{"formula": "Hf₃Ni₂Si₃", "sg": "Cmcm", "case": "(001)-plane biaxial strain: -2%", "measured": "unstrained Hf3Ni2Si3 (Cmcm): volume = 15.35 Å³/atom (diffraction)", "xc": "DFT (PBEsol)", "cell volume per atom [Å³/atom]": 14.5}
{"formula": "Mg₂PCl", "sg": "R3m", "xc": "PBE+D3(BJ)", "bulk modulus B0 [GPa]": 35}